DFT results

NiAs-type SnCu (P63/mmc) by DFT-r2SCAN → volume 18.6 A^3/atom; vs experimental value: volume = 19.33 Å³/atom (diffraction)